{"compound": "CdHg5Te6", "space_group": "C2, monoclinic", "method": "HSE06@PBE", "calculated E_gap [eV]": 1.00}
{"compound": "Al5As3GaP3", "space_group": "P3m1, trigonal", "method": "r2SCAN meta-GGA", "calculated E_gap [eV]": 1.62}
{"compound": "N4Si3", "space_group": "Fd-3m, cubic", "system": "in the unit cell of Ge3N4", "method": "HSE06@PBE", "calculated E_gap [eV]": 3.94, "experiment": "unstrained N4Si3 (amorphous): band gap 5.0 eV (stoichiometric)"}
{"compound": "Sr2Pb2ZrSnTi2O12", "space_group": "I4mm", "method": "DFT (PBEsol)", "calculated E_gap [eV]": 1.78}
{"compound": "PbSeSnTe", "space_group": "R3m, rhombohedral", "system": "at 3 GPa", "method": "GW (G0W0 from PBE)", "remark": "doubtful: the step to a band edge, which was taken from another method's bands, may not hold here", "calculated E_gap [eV]": 0.00}
{"compound": "rocksalt BaS", "space_group": "Fm-3m, cubic", "system": "under biaxial strain of +1.5% in the (001) plane, other dimensions fixed", "method": "WC", "calculated E_gap [eV]": 2.21, "experiment": "unstrained BaS (NaCl type, Fm-3m): band gap 3.81 eV (single crystal, 2 K, indirect, X conduction band to Gamma valence band)"}
{"compound": "Ba6N2SiTe", "space_group": "P-6m2, hexagonal", "method": "HSE06 hybrid DFT", "calculated E_gap [eV]": 0.67}
{"compound": "CsCaBr3", "space_group": "P63/mmc", "method": "HSE06@PBE", "calculated E_gap [eV]": 5.64}
{"compound": "In4SSe2Te", "space_group": "P3m1, trigonal", "method": "PBEsol+D3", "remark": "doubtful: the gap is so narrow that the bands may be crossed or inverted", "calculated E_gap [eV]": 0.08}
{"compound": "tausonite (O3SrTi)", "method": "PBEsol+U", "calculated E_gap [eV]": 2.09, "experiment": "band gap 3.25 eV (perovskite, ellipsometry)"}
{"compound": "CuNbO3", "space_group": "R-3c, rhombohedral", "system": "-1.2% uniaxial deformation along [1-100]", "method": "DFT (PBE)", "calculated E_gap [eV]": 0.28, "experiment": "unstrained CuNbO3 (monoclinic, C2/m): band gap 2.0 eV"}
{"compound": "Cu10ScSr", "space_group": "P6/mmm, hexagonal", "system": "-3% uniaxial deformation along [0001]", "method": "DFT (PBE)", "calculated E_gap [eV]": 0.00}
{"compound": "O4TiZr", "space_group": "Cmmm, orthorhombic", "system": "applied [100]–[010] shear of +3%", "method": "AM05+U", "calculated E_gap [eV]": 2.37, "experiment": "unstrained O4TiZr (alloy, Pbcn): band gap 3.65 eV (diffuse reflectance at room temperature)"}
{"compound": "smithsonite (CO3Zn)", "space_group": "R-3c, rhombohedral", "system": "+1.6% biaxial strain parallel to (0001)", "method": "GW (G0W0 from PBE)", "calculated E_gap [eV]": 6.16}
{"compound": "HfO8Ti2W", "space_group": "Pm, monoclinic", "system": "under biaxial strain of +1% in the (001) plane, other dimensions fixed", "method": "DFT (PBE)", "calculated E_gap [eV]": 0.00}
{"compound": "Cu4Ga3InO8", "space_group": "P-3m1, trigonal", "system": "+2% biaxial strain parallel to (10-10)", "method": "PBE+U", "calculated E_gap [eV]": 0.69}
{"compound": "LiNbO2", "space_group": "P63/mmc", "system": "+2% biaxial strain in the (0001) plane", "method": "GW (G0W0 from PBEsol)", "calculated E_gap [eV]": 2.28}
{"compound": "Al2B2N3P", "space_group": "Pmm2, orthorhombic", "method": "GW (G0W0 from PBE)", "calculated E_gap [eV]": 2.41}
{"compound": "cubic perovskite KNiF3", "space_group": "Pm-3m", "system": "+3% biaxial strain in the (001) plane", "method": "HSE06 hybrid DFT", "calculated E_gap [eV]": 6.08, "experiment": "unstrained KNiF3 (cubic perovskite, Pm-3m): band gap 6.2 eV (approximate value)"}
{"compound": "GaInS2", "system": "free-standing 2D crystal, -3% in-plane biaxial strain", "method": "HSE06@PBE", "calculated E_gap [eV]": 3.13}
{"compound": "HfSnSi2O8", "space_group": "Pm", "system": "+2% biaxial strain in the (001) plane", "method": "HSE06@PBE", "calculated E_gap [eV]": 4.22}
{"compound": "Al3B2GaN6", "space_group": "P3m1, trigonal", "system": "at 12 GPa", "method": "HSE06@PBE", "calculated E_gap [eV]": 5.18}
{"compound": "InKTe2", "space_group": "I4/mcm, tetragonal", "system": "in the unit cell of TlInTe2", "method": "HSE06@PBE", "calculated E_gap [eV]": 1.53}
{"compound": "Mo3Zr2N5", "space_group": "R-3m", "system": "on the lattice of Hf3Zr2N5", "method": "DFT (PBE)", "calculated E_gap [eV]": 0.00}